BaThI6 (R-3); DFT (r2SCAN); calculated smallest valence-to-conduction band separation at the same k-point 3.50 eV
Sr2SiS4 (P21/m); r2SCAN+rVV10; calculated smallest valence-to-conduction band separation at the same k-point 3.48 eV [experimental value: band gap 4.35 eV (monoclinic P21/m, powder, diffuse reflectance)]